DFT results

Within LDA, trigonal ordered Mg0.5Zn0.5O (P3m1) (+1% (0001) biaxial strain) is found to have a strain normal to the (0001) plane of -1.304 %.
Within r²SCAN+D3(BJ), orthorhombic ordered Sc0.5In0.5N (Pmn2_1) (uniaxially strained by +0.8% along [001]) is found to have a static permittivity of 12.
Within GGA-PBEsol, tetragonal ordered Hf0.2Zr0.8O2 (I4/mmm) (-2.25% (001) biaxial strain) is found to have a hole mass (harmonic mean over directions) of 0.724 m_e, an energy relative to the unstrained cell of 22.90 meV/atom and a mean in-plane stress, positive in tension of -15.19 GPa.
Within r²SCAN, tetragonal Tl2SiBrI5 (I4mm) is found to have a lowest optical phonon at the zone centre (negative if imaginary) of -25.68 cm⁻¹.
hexagonal TaWCo6 (P-6m2) (+0.75% (11-20) biaxial strain) was studied in EAM (force field), where its volume equals 12 Å³ per atom.
Within r²SCAN, orthorhombic Ba4V6MoO16 (Fmm2) is found to have a net moment of 0.0 μB per atom.
trigonal LaYAl2O6 (P-3m1) was studied in MACE-MPA-0+D3(BJ) (machine-learned potential), where its bulk modulus equals 154 GPa.
Within r²SCAN, hexagonal KSrCO3F (P-6m2) ([0001] axis strained by +4.5%, remaining dimensions unchanged) is found to have a lowest optical phonon at the zone centre (negative if imaginary) of 69.73 cm⁻¹, a mean electronic relative permittivity of 2.209, a long-wavelength refractive index (mean over directions) of 1.486 and a birefringence (extraordinary less ordinary index) of -0.109. As measured, unstrained KSrCO3F (P-6m2) has a size of the birefringence of 0.1049 (at 1064 nm, refractive indices measured at five wavelengths).
tetragonal Au2CdSiSe4 (I-4) was studied in MACE-MPA-0 (machine-learned potential), where its energy of formation equals -0.3 eV per atom.
hexagonal ordered Ta0.5Nb0.5C (P-6m2) (uniaxially strained by +2% along [11-20]) was studied in GGA-PBE, where its calculated band gap equals 0.0 eV.
Within EAM (force field), γ-TiCu (P4/nmm) is found to have a volume of 15 Å³ per atom. In the lab, TiCu (P4/nmm) shows a volume of 14.22 Å³/atom (diffraction).
Within GGA-PBEsol, hexagonal MnMoCN (P-6m2) is found to have a density of states within about 0.2 eV of the Fermi level of 0.738 states/eV per atom, a spin polarisation near the Fermi level of 34.90 % and a largest spin moment on one atom of 1.725 μB.
Within r²SCAN, GaAl3P4 (Pmm2) is found to have a density of 2.881 g/cm³, a mean distance to the nearest neighbour of 2.328 Å, a lattice constant a of 4.037 Å, a lattice constant b of 5.611 Å, a lattice constant c of 6.985 Å and a mean distance from the P site to its 5 nearest neighbours of 2.520 Å.
Pb2WTeO8 (I-4) was studied in HSE06@PBE, where its calculated smallest direct gap equals 3.854 eV.
chalcopyrite CdSiAs2 was studied in PBE+D3(BJ), where its volume equals 24 Å³ per atom.
hexagonal ordered Cs0.5Rb0.5MgCl3 (P-6m2) (-2% (0001) biaxial strain) was studied in PBE0@PBE, where its calculated smallest direct gap equals 7.180 eV.
Within TPSS, monoclinic ordered Mo0.375W0.625N (C2/m) (uniaxially strained by +2.4% along [001]) is found to have a density of states within about 0.4 eV of the Fermi level of 0.465 states/eV per atom, an energy relative to the unstrained cell of 12.71 meV/atom and a uniaxial stress, positive in tension of 16.87 GPa.
Within PBEsol+D3(BJ), cubic Li2S (Fm-3m) is found to have a calculated smallest direct gap of 4.439 eV.
trigonal GaIn5P3As3 (P3m1) was studied in rev-vdW-DF2, where its volume equals 27 Å³ per atom.
monoclinic HfNbO4 (P2_1/c) was studied in SevenNet-l3i5 (machine-learned potential), where its bulk modulus equals 217 GPa.
trigonal MgSc2C2 (P-3m1) was studied in revPBE, where its volume equals 14 Å³ per atom.
monoclinic Ti2NbVN4 (C2/m) was studied in PET-MAD-S 1.6 (machine-learned potential), where its shear modulus (Hill average) equals 142.0 GPa and its Young's modulus (Hill average) equals 362.2 GPa.
Within HSE06@PBE, hexagonal BaCl2 is found to have a calculated band gap of 5.9 eV.
monoclinic Sc2InAl3Mg3O12 (Cm) was studied in r²SCAN, where its energy of formation equals -3.2 eV per atom.